Computed values

fluorite-type SrCl$_{2}$ in Fm-3m
functional: AM05
computed VBM–CBM gap: 5.32 eV
measured: band gap 7.5 eV

Mg2SSe in I-42d
functional: PBE0
computed VBM–CBM gap: 4.63 eV

MgTe in R-3m, +1% biaxial strain in the (0001) plane, other dimensions held
functional: DD-r2SCANH
computed VBM–CBM gap: 3.34 eV
measured: unstrained MgTe (phase not stated): band gap 3.5 eV (approximate value)

PtSi in P4/nmm
functional: TM
computed VBM–CBM gap: 0.00 eV
measured: PtSi (B31, Pnma): band gap 0 eV (a metal, no gap)

In$_{3}$NAs$_{2}$ in P3m1, -1% biaxial strain in the (10-10) plane
functional: HSE06 hybrid DFT
computed VBM–CBM gap: 0.00 eV

2H-NbSe$_{2}$ in P6$_{3}$/mmc, +4.5% biaxial strain in the (0001) plane
functional: HSE06+D3(BJ)
computed VBM–CBM gap: 0.00 eV
measured: unstrained NbSe2 (2H, P63/mmc): band gap 0 eV (a metal, no gap)

ordered Sc$_{0.5}$In$_{0.125}$Al$_{0.375}$N in R3m
functional: r2SCAN+D3(BJ)
computed VBM–CBM gap: 0.77 eV

ordered Mo$_{0.5}$W$_{0.5}$Co$_{3}$ in Cmmm
functional: DFT (PBEsol)
computed VBM–CBM gap: 0.00 eV

AgBO2 in I-42d
functional: r2SCANh
computed VBM–CBM gap: 2.60 eV

wolframite-type MgMoO4 in P2/c
functional: DD-r2SCANH
computed VBM–CBM gap: 4.75 eV
measured: MgMoO4 (C2/m): band gap 4.97 eV (single crystal, optical absorption edge)

YTiGe in P4/nmm, on the lattice of YZrGe
functional: HSE06 hybrid DFT
computed VBM–CBM gap: 0.00 eV

AgAlS$_{2}$ in Pna2$_{1}$, at 6 GPa
functional: DD-RSH-CAM
computed VBM–CBM gap: 4.22 eV
measured: AgAlS2 (chalcopyrite, I-42d) at ambient pressure: band gap 3.13 eV

zinc-blende MnN
functional: BEEF-vdW
remark: doubtful: the gap is so narrow that the bands may be crossed or inverted
computed VBM–CBM gap: 0.12 eV

PbSnSSe in R3m
functional: DFT (PBEsol)
computed VBM–CBM gap: 0.00 eV

CaPd2PSi in I4mm
functional: DFT-LDA
computed VBM–CBM gap: 0.00 eV

S in Cmcm
functional: HSE06+D3
computed VBM–CBM gap: 2.05 eV
measured: S (Fddd): band gap 2.6 eV (300 K)